Calculated properties

With PBEsol+D3(BJ), we obtain for hexagonal AsSeCl [P6_3mc] a calculated minimum vertical band gap of 1.058 eV.
Calculations on trigonal Zn2Cd4STe5 [P3m1] with LDA (remark: doubtful: the gap is so narrow that the bands may be crossed or inverted) yield a calculated minimum vertical band gap of 0.044 eV.
Calculations on ScKSe2 [R3m] with GGA-PBEsol yield a calculated minimum vertical band gap of 1.667 eV.
With mBJ, we obtain for rocksalt ZnO a calculated minimum vertical band gap of 4.352 eV. As measured, ZnO (wurtzite, P63mc) has a band gap of 3.35 eV (300 K, direct).
Calculations on beta-Lu2Si2O7 (under 4 GPa pressure) with PBE0-1/3 yield a calculated minimum vertical band gap of 8.202 eV. In experiments on Lu2Si2O7 (C2/m) at ambient pressure, the optical gap is 7.15 eV (10 K, exciton peak in synchrotron VUV luminescence excitation).
Calculations on orthorhombic Al2InB2N5 [Imm2] with GGA-PBEsol yield a calculated minimum vertical band gap of 2.216 eV.
With PBEsol+D3, we obtain for monoclinic LiNa3Cs2AsP [Pm] a calculated minimum vertical band gap of 0.483 eV.
Calculations on rhombohedral Zn2Mg2BeTe5 [R3m] (+1.2% uniaxial deformation along [1-100]) with DSH yield a calculated minimum vertical band gap of 3.100 eV.
Calculations on monoclinic RbHS [P2_1/m] with HSE yield a calculated minimum vertical band gap of 4.238 eV.
With HSE, we obtain for rhombohedral NbLaBa2O6 [R-3] a calculated minimum vertical band gap of 4.755 eV.
Calculations on NiAs-type MgSe [P63/mmc] with LDA yield a calculated minimum vertical band gap of 2.199 eV. Experiment gives MgSe (zincblende, F-43m) a band gap of 4.0 eV.
Calculations on Al3AsSb2 [Imm2] (at 1.5 GPa) with LAK yield a calculated minimum vertical band gap of 1.644 eV.
Calculations on monoclinic CuAuRb2Te2 [C2/m] with B1WC yield a calculated minimum vertical band gap of 2.462 eV.
With vdW-DF-cx, we obtain for trigonal ZrCs2Cl6 [P-3m1] a calculated minimum vertical band gap of 3.641 eV. When ZrCs2Cl6 (Fm-3m) is measured, the optical gap is 4.77 eV (nanostructure, UV-visible absorption onset).
With PBEsol+D3(BJ), we obtain for monoclinic Ca6S5Se [C2/m] a calculated minimum vertical band gap of 2.905 eV.
Calculations on SrSnSSe [P4/mmm] with HSE yield a calculated minimum vertical band gap of 0.393 eV.
With HSE, we obtain for rhombohedral Zn2HgCd2Se5 [R3m] (with the lattice vectors of Cd2HgZn2S5) a calculated minimum vertical band gap of 1.347 eV.
With mTASK, we obtain for rhombohedral PdCaO3 [R-3] a calculated minimum vertical band gap of 1.956 eV.
Calculations on triclinic ZrHgAg2S2TeSe [P1] with HSE yield a calculated minimum vertical band gap of 1.382 eV and a direction-averaged hole mass m_h (harmonic mean) of 0.729 mₑ.
Calculations on hexagonal SrHOI [P6_3mc] (-3% equibiaxial strain in (0001), other strain components zero) with N12-SX yield a calculated minimum vertical band gap of 4.722 eV.
Calculations on Li4CaBi2 [R-3m] (on the lattice of Li4CaSb2) with GGA-PBEsol yield a calculated minimum vertical band gap of 1.103 eV.
With GGA-PBEsol, we obtain for rhombohedral Al7P4Sb3 [R3m] (remark: doubtful: the gap is so narrow that the bands may be crossed or inverted) a calculated minimum vertical band gap of 0.404 eV.
Calculations on monoclinic VNbMgO2F8 [Cm] with DD-PBE0 yield a calculated minimum vertical band gap of 7.623 eV.
With r²SCAN, we obtain for B2PN [I-42d] a calculated minimum vertical band gap of 2.728 eV.